{"formula": "Si6Ge5Sn", "sg": "Cm", "xc": "GFN1-xTB (tight binding)", "shear modulus (Hill average) [GPa]": 34.99, "Young's modulus (Hill average) [GPa]": 91.01, "Poisson's ratio (Hill average)": 0.301, "Vickers hardness (empirical estimate) [GPa]": 5.283, "longitudinal speed of sound in a polycrystal [km/s]": 5.675}
{"formula": "W2MoReS8", "sg": "P-6m2", "xc": "GFN1-xTB (tight binding)", "remark": "doubtful: it relaxed to a cell whose proportions differ from the given one's by over 8%; without LO-TO splitting", "highest zone-center phonon [cm-1]": 439}
{"formula": "Ti2TaC2N", "sg": "P-3m1", "xc": "GGA-PBEsol", "volume [Å³/atom]": 10.1}
{"formula": "ErCsSe4", "sg": "P4/nbm", "xc": "GGA-PBEsol", "remark": "not the ground state", "volume [Å³/atom]": 28.2}
{"formula": "Cd2SSe", "sg": "C2/m", "xc": "GGA-PBEsol", "volume [Å³/atom]": 21.0}
{"formula": "Sn (tin)", "sg": "Pm-3m", "xc": "GGA-PBE", "volume [Å³/atom]": 29.4, "experiment": "Sn (I41/amd): volume 27.06 Å³/atom (298 K, diffraction)"}
{"formula": "Zr2CoNaCl11", "sg": "C2/m", "xc": "GGA-PBE", "density [g/cm³]": 2.755, "mean distance to the nearest neighbour [Å]": 2.494, "lattice constant a [Å]": 11.16, "lattice constant b [Å]": 8.287, "lattice constant c [Å]": 9.448, "β of the conventional cell [°]": 115.5}
{"formula": "MoNb", "sg": "Cmmm", "case": "biaxially strained by -3% in the (001) plane, cell otherwise fixed", "xc": "GGA-PBE", "density of states within about 0.2 eV of the Fermi level [states/eV per atom]": 0.580, "mean Fermi velocity [10⁵ m/s]": 8.151, "energy relative to the unstrained cell [meV/atom]": 48.30, "mean in-plane stress, positive in tension [GPa]": -16.38}
{"formula": "AgBiS2 (silver bismuth sulfide)", "sg": "P4/mmm", "xc": "PET-OMat-S (machine-learned potential)", "volume [Å³/atom]": 22.6, "experiment": "AgBiS2 (P-3m1): volume 22.79 Å³/atom (diffraction)"}
{"formula": "ordered W0.5Mo0.5Se2", "sg": "Pmmn", "case": "under uniaxial strain of -4.5% in the [001] direction", "xc": "GFN1-xTB (tight binding)", "volume [Å³/atom]": 18.7}
{"formula": "WTaHfN3", "sg": "Imm2", "xc": "GGA-PBE", "remark": "doubtful: it includes the strain energy of another functional's geometry", "formation energy [eV/atom]": -0.79}
{"formula": "K2SeBr6 (potassium hexabromoselenate)", "sg": "Fm-3m", "xc": "GLLB-SC", "electron effective mass [m_e]": 0.40}
{"formula": "AlGa5N6", "sg": "P3m1", "xc": "AM05", "volume [Å³/atom]": 11.3}
{"formula": "ordered Zr0.5Ti0.5O2", "sg": "P-4m2", "xc": "mBJ", "remark": "doubtful", "electron effective mass [m_e]": 1.55}
{"formula": "HgGa2S4 (mercury thiogallate)", "sg": "Ama2", "xc": "HSE", "theoretical band gap [eV]": 1.71, "experiment": "HgGa2S4 (I-4): band gap 2.84 eV (300 K, same data interpreted as direct gap, unpolarized, optical measurements)"}
{"formula": "ordered Cd0.75Zn0.25S", "sg": "P-43m", "case": "(001) in-plane biaxial strain of -0.5%", "xc": "GGA-PBEsol", "remark": "doubtful", "mean electronic relative permittivity": 6.360}
{"formula": "ordered Hf0.5Ti0.5NiSi2", "sg": "Pm", "case": "under uniaxial strain of +1% in the [100] direction", "xc": "GGA-PBE", "longest distance from Hf to its first shell of neighbours [Å]": 3.107, "mean transverse strain [%]": -0.330}
{"formula": "MoTi", "sg": "R-3m", "xc": "GGA-PBE", "volume [Å³/atom]": 16.3}
{"formula": "BN (boron nitride)", "sg": "F-43m", "case": "(001) in-plane biaxial strain of -2.4%", "xc": "GFN1-xTB (tight binding)", "energy relative to the unstrained cell [meV/atom]": 18.74, "mean in-plane stress, positive in tension [GPa]": -22.00}
{"formula": "VMn2BiO7", "sg": "Cm", "case": "(001) in-plane biaxial strain of +1%", "xc": "LAK", "hole mass (harmonic mean over directions) [m_e]": 2.412, "largest spin moment on one atom [μB]": 3.765}
{"formula": "CoCrLi2P2", "sg": "P-4m2", "xc": "GGA-PBE", "density [g/cm³]": 3.728, "mean distance to the nearest neighbour [Å]": 2.387, "lattice constant a [Å]": 3.717, "lattice constant c [Å]": 6.021, "mean distance from the Cr site to its 4 nearest neighbours [Å]": 2.280}
{"formula": "CrSi2", "sg": "P6422", "xc": "GGA-PBEsol", "lowest optical phonon at the zone centre (negative if imaginary) [cm⁻¹]": 205.3}
{"formula": "Cs2CuCl4 (cesium tetrachlorocuprate)", "sg": "I4/mmm", "xc": "GGA-PBEsol", "magnetic moment [μB/atom]": 0.08, "experiment": "saturation moment per atom 0.1557 μB (tetragonal layered, in the basal plane, 2 K, SQUID magnetization)"}
{"formula": "ZrSSe", "sg": "P3m1", "xc": "PBE+D3(BJ)", "volume [Å³/atom]": 22.9}
{"formula": "Ni3Pd3FeMn", "sg": "Pmm2", "case": "under uniaxial strain of +0.8% in the [001] direction", "xc": "GGA-PBEsol", "theoretical band gap [eV]": 0.00}
{"formula": "PbZrO3 (lead zirconate)", "sg": "P4mm", "xc": "GGA-PBE", "formation energy [eV/atom]": -2.45}
{"formula": "CsNiCl3 (cesium nickel chloride)", "sg": "P63/mmc", "case": "under uniaxial strain of +1.2% in the [0001] direction", "xc": "vdW-DF-cx", "largest spin moment on one atom [μB]": 1.425, "energy relative to the unstrained cell [meV/atom]": 0.703, "uniaxial stress, positive in tension [GPa]": 0.680, "experiment": "unstrained CsNiCl3 (P63/mmc): ordered moment 0.9 μB (for Ni, neutron diffraction)"}
{"formula": "PbZn", "sg": "P-6m2", "xc": "PET-MAD-S 1.6 (machine-learned potential)", "remark": "without LO-TO splitting", "highest zone-center phonon [cm-1]": 135}
{"formula": "TaWCr2P4", "sg": "Amm2", "xc": "SCAN", "density of states within about 0.2 eV of the Fermi level [states/eV per atom]": 0.378}
{"formula": "ordered In0.5Ga0.5AlSe3", "sg": "Pm", "case": "[001]–[010] shear strain: +1.5%", "xc": "GGA-PBEsol", "hole mass (harmonic mean over directions) [m_e]": 0.728, "energy relative to the unstrained cell [meV/atom]": 0.049, "shear stress [GPa]": 0.041}
{"formula": "BiSbSeTe2", "sg": "P21/m", "case": "(010) in-plane biaxial strain of +2.4%", "xc": "PBE+D3(BJ)", "lattice constant a [Å]": 7.564, "lattice constant b [Å]": 4.208, "lattice constant c [Å]": 10.39, "density [g/cm³]": 6.886, "mean distance to the nearest neighbour [Å]": 2.900, "shortest distance from Sb to its first shell of neighbours [Å]": 2.716}
{"formula": "PbCsClBr2", "sg": "P4/mmm", "case": "under uniaxial strain of -4.5% in the [100] direction, other dimensions fixed", "xc": "GGA-PBE", "theoretical band gap [eV]": 1.36, "experiment": "unstrained PbCsClBr2 (phase not stated): band gap 2.57 eV (polycrystal)"}